{"formula": "AtBr2Cl", "sg": "Cmc21", "xc": "PET-MAD-S 1.6+D3(BJ) (machine-learned potential)", "atomic volume [Å³/atom]": 34}
{"formula": "La2BiAs", "sg": "P4/mmm", "xc": "MACE-MPA-0 (machine-learned potential)", "atomic volume [Å³/atom]": 33}
{"formula": "monoclinic Cd2 K2 Sr1 Te4", "sg": "#12", "case": "-2.4% biaxial strain parallel to (010)", "xc": "HSE06", "atomic volume [Å³/atom]": 36}
{"formula": "wolframite InTaO4", "sg": "#13", "case": "-0.5% biaxial strain parallel to (001)", "experimental value": "unstrained InTaO4 (P2/c): volume = 11.98 Å³/atom (diffraction)", "xc": "r²SCAN", "atomic volume [Å³/atom]": 12}
{"formula": "SrPbZn2O2S2", "sg": "P3m1", "xc": "rev-vdW-DF2", "atomic volume [Å³/atom]": 19}
{"formula": "C22H17N", "sg": "C2", "case": "at 2 GPa", "experimental value": "C22H17N (C2) at ambient pressure: volume = 9.67 Å³/atom (133 K, diffraction)", "xc": "HSE06+D3", "atomic volume [Å³/atom]": 9}
{"formula": "tetragonal La2 Mo1 O6", "sg": "#121", "experimental value": "volume = 14.85 Å³/atom (diffraction)", "xc": "PBEsol", "atomic volume [Å³/atom]": 16}
{"formula": "monoclinic Rh3 Ru5", "sg": "#10", "case": "P = 6 GPa", "xc": "MACE-MPA-0 (machine-learned potential)", "atomic volume [Å³/atom]": 14}